Measurements on Ba3P4 (Fdd2) find a volume of 29.74 Å³/atom (diffraction). According to r2SCAN+rVV10, Ba3P4 [Fdd2] has an average volume per atom of 29.8 A^3/atom.
According to r2SCAN+rVV10, Ca(NH2)2 (calcium diamide) [P21/c] has an average volume per atom of 9.4 A^3/atom.
At the r2SCAN+rVV10 level, CsAu2Bi2(001) [P21/m] shows an E_surf of 0.49 J/m2.
According to HSEsol, BaMg8Cd23Se32 [P-42m] has an E_form of -0.93 eV atom⁻¹.
At the DFT (r2SCAN) level, CaCoC2 [Amm2] shows an elongation of the equilibrium crystal shape of 1.19, a flatness of the crystal's equilibrium form of 1.05, an area fraction of the dominant facet family in the Wulff shape of 39 %, an average surface energy of the equilibrium crystal shape of 1.31 J/m2, a formation energy of a 5 nm nanoparticle of 0.015 eV atom⁻¹ and a particle sphericity from the Wulff construction of 0.93.
At the r2SCAN+rVV10 level, LiIn7Te4Se16 [I-4] shows an average volume per atom of 27.9 A^3/atom.
At the DFT (r2SCAN) level, MnNi2 [Cmmm] shows a theoretical density of 8.30 g/cm3, an energy above the convex hull of competing phases of 39 meV/atom, a cohesive energy per atom of 4.37 eV atom⁻¹ and a density of states at the Fermi level of 0.54 per eV per atom.
According to r2SCAN+rVV10, Ba6Zn2Ga [I4/mmm] has an average volume per atom of 42.6 A^3/atom.